DFT results

BEEF-vdW gives IrV2B2 (Pnnm) (compare: mixture) a formation energy in BEEF-vdW of -0.691 eV per atom, a spread of the formation energy over BEEF-vdW's ensemble of 0.096 eV per atom, a spread of the energy above the mixture of its competing phases of 19 meV per atom and a share of the ensemble in which it lies below the mixture of its competing phases of 0.00 %. BEEF-vdW gives FeB-type PtY (compare: elements) a formation energy in BEEF-vdW of -1.266 eV per atom and a spread of the formation energy over BEEF-vdW's ensemble of 0.192 eV per atom. In the lab, PtY (Pnma) shows a formation enthalpy of -208 kJ/mol (powder, direct synthesis calorimetry at 1473 K). BEEF-vdW gives Ru3P2 (P-3m1) (compare: mixture) a formation energy in BEEF-vdW of -0.475 eV per atom, a spread of the formation energy over BEEF-vdW's ensemble of 0.119 eV per atom, a spread of the energy above the mixture of its competing phases of 37 meV per atom and a share of the ensemble in which it lies below the mixture of its competing phases of 70 %. BEEF-vdW predicts that Al3Zr5C (P63/mcm) (compare: mixture) has a formation energy in BEEF-vdW of -0.512 eV per atom, a spread of the formation energy over BEEF-vdW's ensemble of 0.056 eV per atom, a spread of the energy above the mixture of its competing phases of 17 meV per atom and a share of the ensemble in which it lies below the mixture of its competing phases of 0.00 %. BEEF-vdW gives Hf2ScN3 (P-3m1) (compare: mixture) a formation energy in BEEF-vdW of -1.745 eV per atom, a spread of the formation energy over BEEF-vdW's ensemble of 0.236 eV per atom, a spread of the energy above the mixture of its competing phases of 4 meV per atom and a share of the ensemble in which it lies below the mixture of its competing phases of 1 %. BEEF-vdW predicts that LaP3O9 (C2221) (compare: mixture) has a formation energy in BEEF-vdW of -2.515 eV per atom, a spread of the formation energy over BEEF-vdW's ensemble of 0.180 eV per atom, a spread of the energy above the mixture of its competing phases of 8 meV per atom and a share of the ensemble in which it lies below the mixture of its competing phases of 97 %. BEEF-vdW gives Al4Mo (Cm) (compare: mixture) a formation energy in BEEF-vdW of -0.245 eV per atom, a spread of the formation energy over BEEF-vdW's ensemble of 0.050 eV per atom, a spread of the energy above the mixture of its competing phases of 48 meV per atom and a share of the ensemble in which it lies below the mixture of its competing phases of 24 %. BEEF-vdW gives PdLaSb2 (P4/nmm) (compare: mixture) a formation energy in BEEF-vdW of -0.856 eV per atom, a spread of the formation energy over BEEF-vdW's ensemble of 0.129 eV per atom, a spread of the energy above the mixture of its competing phases of 39 meV per atom and a share of the ensemble in which it lies below the mixture of its competing phases of 73 %.